How well do first-principles methods describe BN (P63/mmc)?

Lattice constant c
- calculated, rVV10: 6.691 Å
- measured: 6.69 Å (hexagonal, 293 K)
- measured: 6.666 Å (hexagonal (h-BN))
- measured: 6.66 Å
- measured: 6.7 Å (hexagonal (B12))

Formation energy
- calculated, r2SCAN: -1.379 eV/atom
- calculated, the RPA on formation and cohesion (on PBEsol's orbitals): -1.26 eV/atom
- calculated, HSE06: -1.335 eV/atom
- calculated, rVV10: -1.322 eV/atom
- calculated, LDA: -1.756 eV/atom
- calculated, the RPA on formation and cohesion (on r2SCAN's orbitals): -1.29 eV/atom
- calculated, r2SCAN+rVV10: -1.395 eV/atom
- calculated, r2SCAN+D4: -1.39 eV/atom
- calculated, HSE06+D3: -1.343 eV/atom
- measured: -254.4 kJ/mol, or -1.318 eV/atom (formation enthalpy, hexagonal, 298 K)
- measured: -59.97 kcal/mol, or -1.3 eV/atom (formation enthalpy, hexagonal, 298 K, fluorine combustion calorimetry)
- measured: -254 kJ/mol, or -1.32 eV/atom (formation enthalpy, hexagonal (graphite-like))
- measured: -60.2 kcal/mol, or -1.31 eV/atom (formation enthalpy, hexagonal, 298 K, fluorine combustion calorimetry)

Band gap
- calculated, PBEsol: 3.52 eV
- calculated, revTPSS: 3.75 eV
- calculated, HSE03: 4.65 eV
- calculated, GW (G0W0 from PBE): 5.26 eV
- calculated, GLLB-SC: 6.47 eV
- calculated, PBE: 3.62 eV
- calculated, LDA: 3.37 eV
- calculated, PBE0: 5.65 eV
- calculated, optB88-vdW: 3.37 eV
- calculated, HSE06: 5.16 eV
- calculated, DD-RSH-CAM: 6.18 eV
- calculated, GW (G0W0 from r2SCAN): 5.61 eV
- calculated, rVV10: 3.58 eV
- calculated, GW (G0W0 from PBEsol): 5.23 eV
- measured: 6.4 eV (hexagonal, approximate)
- measured: 5.97 eV (hexagonal, single crystal)

C11
- calculated, rVV10: 859.1 GPa
- measured: 830 GPa (hexagonal, highly oriented pyrolytic)
- measured: 819 GPa (hexagonal layered, Brillouin scattering)
- measured: 788 GPa (hexagonal layered, Brillouin scattering)

Volume
- calculated, HSE06+D3: 9.5 Å³/atom
- calculated, LDA: 8.633 Å³/atom
- calculated, rVV10: 9.168 Å³/atom
- calculated, optB88-vdW: 8.986 Å³/atom
- calculated, r2SCAN+D4: 9.56 Å³/atom
- calculated, GFN1-xTB (tight binding): 9.187 Å³/atom
- calculated, HSE06: 10.84 Å³/atom
- calculated, r2SCAN+rVV10: 9.47 Å³/atom
- calculated, vdW-DF-cx: 8.822 Å³/atom
- calculated, PBE+rVV10L: 9.366 Å³/atom
- calculated, r2SCAN: 9.32 Å³/atom
- measured: 9.04 Å³/atom (diffraction)

Cohesive energy
- calculated, diffusion Monte Carlo on cohesion (with LDA's fixed nodes): 6.82 eV/atom
- calculated, r2SCAN+rVV10: 6.94 eV/atom
- calculated, AFQMC on cohesion (with the RPA's size correction): 6.78 eV/atom
- calculated, the RPA on formation and cohesion (on r2SCAN's orbitals): 6.48 eV/atom
- calculated, r2SCAN: 6.87 eV/atom
- calculated, the RPA on formation and cohesion (on PBEsol's orbitals): 6.42 eV/atom
- measured: 6.6 eV per atom (hexagonal)

C12
- calculated, rVV10: 189.7 GPa
- measured: 150 GPa (hexagonal, pyrolytic)

Electronic dielectric constant
- calculated, HSE06: 3.54
- calculated, r2SCAN+rVV10 shifted to the HSE06 gap: 3.54
- calculated, r2SCAN+rVV10 and r2SCAN: 3.64
- calculated, r2SCAN: 3.61
- measured: 4.95 (hexagonal, along a)
- measured: 2.95 (hexagonal layered, along c, FTIR reflectance with transfer-matrix fit)